## AlNbO₄ (No. 216)
PBEsol results
remark: doubtful
harmonic average of the effective mass of holes over crystal directions: 2.319 m_e

## Ba₂Ni₂In (No. 166)
HSE06 results
E_f: -0.18 eV atom⁻¹

## LaZn₂AlGe (No. 44)
PBEsol results
electronic density of states near the Fermi level (within about 0.2 eV): 0.366 states/eV per atom
Hill-averaged shear modulus G_H: 44.98 GPa
isotropic Young's modulus in the Voigt–Reuss–Hill (VRH) scheme: 114.3 GPa
isotropically averaged Drude plasma energy: 3.065 eV
orientationally averaged ρλ figure of merit: 27.03 10⁻¹⁶ Ω m²
Hill-averaged Poisson ratio: 0.270

## NaLiZnS2 (P3m1)
DD-r2SCANH results
calculated E_gap: 4.03 eV
expt.: NaLiZnS2 (alloy, P-3m1): band gap = 3.41 eV (UV-Vis transmission)

## ordered Mg₀.₅Zn₀.₅Sc₂O₄ (No. 160)
HSE06 results
calculated E_g (direct): 5.745 eV

## ZrGaZn₂ (No. 139)
LDA results
calculated E_gap: 0.00 eV

## Ag₃TlBi₂O₆ (No. 12)
HSE06 results
harmonic average of the effective mass of holes over crystal directions: 1.665 m_e
maximum zone-centre phonon frequency ω_max of the modelled cell: 552.4 1/cm

## BeZn₃Te₄ (No. 215)
HSE06 results
remark: doubtful: it includes the strain energy of another functional's geometry
ΔH_mix relative to ZnTe (F4̄3m) and BeTe (F4̄3m): 15.35 meV per atom

## L12 PtNi3 (Pm-3m), +1% biaxial strain in the (001) plane
r2SCAN results
cell volume per atom: 12.0 A^3/atom

## Mg₂NbIn (No. 123)
WC+SOC results
electronic density of states near the Fermi level (within about 0.2 eV): 0.397 states/eV per atom
mean carrier speed at the Fermi energy: 4.256 10⁵ m/s

## Ti2NiAl3 (R-3m)
r2SCAN results
remark: without LO-TO splitting
top zone-centre optical mode: 546 1/cm

## Ga₂AlPAs₂ (No. 156)
GFN1-xTB (tight binding) results
K_0: 59 GPa

## ordered Ti₀.₅Hf₀.₅SSe (No. 164), pressure: 6 GPa
rVV10 results
lowest optical phonon frequency at Γ (imaginary shown as negative): 42.99 1/cm

## Cs3CuF6 (P-1)
HSE06 results
cell volume per atom: 20.9 A^3/atom

## In5GaP4Sb2 (C222), +0.5% uniaxial strain along [010]
B1WC results
calculated E_gap: 0.58 eV

## InGa₅P₃As₃ (No. 156)
PET-OMat-S (machine-learned potential) results
E_f: -0.31 eV atom⁻¹

## Ca3Bi2Se6 (R-3m)
r2SCAN+rVV10 results
density: 5.580 g/cm3
average distance from each atom to its closest neighbor: 2.911 angstrom
lattice parameter a: 4.166 angstrom
c-axis lattice parameter: 60.11 angstrom
mean distance d_avg of the 6 nearest atoms from the Ca site: 2.947 angstrom

## LaMg₆Al₂ (No. 123)
PET-OMat-S (machine-learned potential) results
cell volume per atom: 23.5 A^3/atom

## AlAsO₄ (No. 63)
PET-OMAD-S (machine-learned potential) results
Hill-averaged shear modulus G_H: 72.03 GPa
isotropic Young's modulus in the Voigt–Reuss–Hill (VRH) scheme: 175.7 GPa
Hill-averaged Poisson ratio: 0.219
polycrystalline longitudinal elastic wave velocity v_l: 6.809 km/s
shear sound speed (polycrystalline): 4.083 km/s
θ_D^el: 611.7 K

## Mg₂Cd₂Zn₂Te₅Se (No. 6)
LDA results
remark: doubtful: it includes the strain energy of another functional's geometry
E_f: -0.56 eV atom⁻¹

## ordered NiGe₀.₅Si₀.₅ (No. 31)
r2SCAN results
cell volume per atom: 12.6 A^3/atom

## GeSSe (No. 24)
mTASK results
effective mass of electrons: 0.89 m_e

## ordered In₀.₈₇₅Al₀.₁₂₅P (No. 216)
GW (G0W0@r2SCAN) results
calculated E_gap: 1.62 eV

## Zr₄C₃N (No. 221)
MS2 results
cell volume per atom: 12.7 A^3/atom

## CuIn₃P₂Se₂ (No. 115)
PBEsol results
K_0: 64 GPa

## Zn2Al2O5 (Ima2)
r2SCAN results
effective mass of electrons: 0.33 m_e

## LiAgHgSiSe₃Te (No. 1)
HSE06 results
E_f: -0.54 eV atom⁻¹

## RbLi₂PBr₆ (No. 148)
LDA results
remark: doubtful
effective mass of electrons: 0.70 m_e

## Sr2Ir3Cu (R-3m)
PET-OMat-S (machine-learned potential) results
Hill-averaged shear modulus G_H: 53.56 GPa
isotropic Young's modulus in the Voigt–Reuss–Hill (VRH) scheme: 139.7 GPa
C11: 217.2 GPa
C12: 106.9 GPa
C13: 61.23 GPa
C33: 187.1 GPa

## GaSbO₄ (No. 14)
MACE-MPA-0 (machine-learned potential) results
E_f: -1.78 eV atom⁻¹

## La₂SiO₅ (No. 141)
GW (G0W0@PBEsol) results
calculated E_gap: 4.03 eV
expt.: La2SiO5 (P21/c): optical gap = 4.94 eV (undoped, indirect-allowed Tauc plot, diffuse reflectance)

## VZrCN (No. 129)
HISS+SOC results
calculated E_gap: 0.00 eV